wurtzite SiGe ((0001)-plane biaxial strain: +3%) was studied in rSCAN (remark: without LO-TO splitting), where its highest Γ-point phonon frequency equals 405 cm-1. Experimentally, Si0.5Ge0.5 (diamond-type random alloy, Fd-3m) has a highest zone-centre phonon of 490 cm⁻¹ (film, 300 K, Raman scattering).
Within PBE+D3(BJ), ScAlB2N4 [P3m1] is found to have a ρ of 3.053 g cm⁻³, an average nearest-neighbor distance ⟨dNN⟩ of 1.755 angstrom, a unit-cell parameter a of 2.672 angstrom, a lattice parameter c of 13.16 angstrom and a mean distance between the scandium site and the 3 closest atoms of 2.068 angstrom.
TaReS2Se2 [P-6m2] was studied in PBE+D3(BJ), where its ΔHf equals -0.58 eV atom⁻¹.
Within MACE-MPA-0 (machine-learned potential), norsethite BaMgC2O6 [R-3m] is found to have a V/N of 12.8 Å³/atom. In experiments on it, the volume is 12.21 Å³/atom (diffraction).
La3TiAl2O9 [P4/mmm] was studied in GGA-PBEsol, where its V/N equals 11.2 Å³/atom.
MoP [P-6m2] (-3% biaxial strain in the (10-10) plane) was studied in revPBE, where its V/N equals 14.2 Å³/atom. In experiments on unstrained MoP (P-6m2), the volume is 14.35 Å³/atom (diffraction).
Be3ZnO3Se [Pm] was studied in AM05 (remark: doubtful), where its min. optical phonon freq. at Γ (imag. as negative) equals 74.94 cm-1.
Within SCAN, HfN [P63/mmc] is found to have a ΔHf of -1.95 eV atom⁻¹. Experimentally, HfN (cubic, Fm-3m) has a formation enthalpy of -88.24 kcal/mol.
Within PBE+D3(BJ), AuCuSn8 [C222] is found to have a min. optical phonon freq. at Γ (imag. as negative) of 31.95 cm-1.
Within DFT-LDA, Mg6S2SeTe3 [Cm] is found to have a directionally averaged hole effective mass (harmonic mean) of 0.773 m0.
ScIn3O6 [Cm] was studied in SevenNet-l3i5 (machine-learned potential), where its V/N equals 13.4 Å³/atom.
MgYGaSnN4 [Pm] (on the lattice of MgInGaSnN4) was studied in GGA-PBEsol, where its G_VRH equals 40.82 GPa and its Young's modulus E in the Hill approximation equals 112.5 GPa.
Within GGA-PBEsol, Au3Ga [Pm-3m] is found to have a Voigt-Reuss-Hill Poisson ratio ν_VRH of 0.461 and a longitudinal wave velocity of the polycrystalline aggregate of 3.157 km s⁻¹.
MgCdTe2 [P3m1] was studied in GGA-PBE, where its computed bandgap energy equals 1.25 eV.
MnFePdNi [Cmmm] (pressure: 1.5 GPa) was studied in r²SCAN, where its electronic density of states near the Fermi level (within about 0.2 eV) equals 0.611 states/eV per atom, its spin polarisation near the Fermi level equals -20.62 % and its largest local magnetic moment (spin contribution) equals 2.917 μB.
Al3As2Sb [P3m1] was studied in GGA-PBEsol (remark: without LO-TO splitting), where its highest Γ-point phonon frequency equals 368 cm-1.
Fe3CoPt3Ni5 [Pmm2] ((001)-plane biaxial strain: +1%) was studied in GGA-PBEsol, where its electronic density of states near the Fermi level (within about 0.4 eV) equals 0.902 states/eV per atom, its spin polarisation near the Fermi level equals -49.91 %, its largest local magnetic moment (spin contribution) equals 2.940 μB, its energy difference ΔE with respect to the unstrained lattice equals 2.335 meV atom⁻¹ and its avg. in-plane stress (+ = tension) equals 3.003 GPa.
Nb2SiAs [P63/mmc] was studied in r²SCAN, where its electronic density of states near the Fermi level (within about 0.2 eV) equals 0.395 states/eV per atom.
Within GGA-PBEsol, InAlB2Sb4 [Cm] ((001)-plane biaxial strain: -2%) is found to have a first-shell Sb bond distance (max.) of 2.681 angstrom and an out-of-plane strain normal to (001) of 1.788 %.
Within GGA-PBEsol, SrRu2As2 [I4/mmm] ([100] axis strained uniaxially by -1%) is found to have an electronic density of states near the Fermi level (within about 0.2 eV) of 0.349 states/eV per atom, an energy difference ΔE with respect to the unstrained lattice of 0.932 meV atom⁻¹ and a uniaxial tensile stress (negative in compression) of -1.492 GPa.
Within PBE+D3(BJ), WMo3S7Se [P3m1] (under biaxial strain of +2% in the (0001) plane, other dimensions fixed) is found to have an energy difference ΔE with respect to the unstrained lattice of 11.95 meV atom⁻¹ and an avg. in-plane stress (+ = tension) of 5.218 GPa.
Within r²SCAN, TiMoSe4 [Imma] is found to have a ρ of 5.937 g cm⁻³, an average nearest-neighbor distance ⟨dNN⟩ of 2.553 angstrom, a unit-cell parameter a of 6.947 angstrom, a lattice parameter b of 7.338 angstrom, a lattice parameter c of 10.09 angstrom and a mean distance between the molybdenum site and the 6 closest atoms of 2.554 angstrom.
Within r²SCAN, InGa2P2As [P3m1] (pressure: 6 GPa) (remark: without LO-TO splitting) is found to have a highest Γ-point phonon frequency of 388 cm-1.
Within r²SCAN, Na2Co5Si4O14 [P-1] is found to have a largest local magnetic moment (spin contribution) of 2.700 μB.